Calculated properties

Compound; Space group; Case; Method; Remark; Result; expt.
beta-bismuth(I) iodide; C2/m; under biaxial strain of +3.6% in the (100) plane; LDA; doubtful: the gap is so narrow that the bands may be crossed or inverted; theoretical band-gap energy 0.13 eV; BiI (C2/m): band gap 0.14 eV (ARPES on cleaved)
cristobalite-type boron arsenate; -; under uniaxial strain of +3% in the [110] direction, other dimensions fixed; PBE0@PBE; -; theoretical band-gap energy 7.02 eV; -
rhombohedral GaBSb2; R3m; -; r²SCAN; -; lowest optical phonon frequency at Γ (imaginary shown as negative) 61.14 1/cm; -
hexagonal TiReSi; P-62m; uniaxially strained by +2% along [0001]; PBE; -; atomic volume 14.6 Å³ per atom; -
W3Co3Ge2Si; P-6; -; PBEsol; -; "calculated density 12.91 g/cm³; average nearest-neighbour interatomic distance 2.372 angstrom; unit-cell parameter a 6.025 angstrom; lattice parameter c 3.688 angstrom; ⟨d⟩ from the W site to its 15 NNs 2.816 angstrom"; -
ThCr2Si2-type PrCo2Si2; I4/mmm; -; PBE; -; theoretical band-gap energy 0.00 eV; -
orthorhombic TiPtSi2; Pmn21; -; PET-OMAD-S (machine-learned potential); -; "Hill shear modulus 62.24 GPa; Hill Young's modulus E_H 166.2 GPa"; -
orthorhombic Pb3SeO6; Cmcm; -; rev-vdW-DF2; -; conduction-band effective mass 0.62 m_0; -
rhombohedral NaTiNBr; R3m; under biaxial strain of +3% in the (0001) plane, other dimensions fixed; PBEsol; doubtful; "near-Fermi-level density of states (DOS, window half-width ≈ 0.2 eV) 0.340 states/eV per atom; spin polarisation near the Fermi level 85.56 %"; -
W2MoTaN4; P3m1; -1.2% uniaxial strain along [1-100]; SevenNet-l3i5 (machine-learned potential); -; "E_strain 1.372 meV per atom; longitudinal stress in uniaxial tension (+) or compression (−) -3.492 GPa"; -
trigonal WMoB4; P-3m1; P-3m1 ordered phase, 14% dissimilar pairs; LDA; -; near-Fermi-level density of states (DOS, window half-width ≈ 0.4 eV) 0.289 states/eV per atom; -
tetragonal TiMn4Al8; I4/mmm; -; PBE; -; formation energy from the elements -0.29 eV/atom; -
tetragonal Sr2ZrTiO6; I4/m; -; PBEsol; -; atomic volume 12.7 Å³ per atom; -
cubic calcium ferrate(IV); -; -; PW91; -; total magnetic moment per atom 0.69 μB/atom; -
trigonal Cu2InScO4; P-3m1; -; PBE; -; bulk modulus K 128 GPa; -
tetragonal InGaSc2N4; P-42m; -; PBE; -; ε(0) 12.8; -
monoclinic Cd3Se4; C2/m; -; MACE-MPA-0 (machine-learned potential); -; lowest optical phonon frequency at Γ (imaginary shown as negative) 31.36 1/cm; -
defect chalcopyrite cadmium indium selenide; I-4; -; PBE; -; formation energy from the elements -0.60 eV/atom; -
WSSe; -; two-dimensional structure; PET-MAD-S 1.6 (machine-learned potential); -; mean 2D Young's modulus 124.5 N/m; -
monoclinic Mg2CdZn3O6; Cm; under uniaxial strain of -2.25% in the [001] direction, other dimensions fixed; PBEsol; -; "E_strain 3.449 meV per atom; longitudinal stress in uniaxial tension (+) or compression (−) -3.976 GPa"; -
trigonal TaNbC; P3m1; P3m1 ordered phase, 10% dissimilar pairs; PBE; -; formation energy from the elements -0.61 eV/atom; -
trigonal NaLiNbO2; P3m1; under 2.5 GPa; MACE-MPA-0 (machine-learned potential); -; atomic volume 12.9 Å³ per atom; -
tetragonal Ba2ZrTiO6; P4mm; -; PBE; -; "calculated density 5.957 g/cm³; average nearest-neighbour interatomic distance 2.196 angstrom; unit-cell parameter a 4.152 angstrom; lattice parameter c 8.245 angstrom; d_min(Ti–any atom) 1.924 angstrom"; -
Ba2VNbO6; P4/mmm; -; PBEsol; -; "near-Fermi-level density of states (DOS, window half-width ≈ 0.2 eV) 0.289 states/eV per atom; spin polarisation near the Fermi level 38.93 %; Hill shear modulus 107.8 GPa; Hill Young's modulus E_H 264.3 GPa; C11 308.1 GPa; C12 94.08 GPa"; -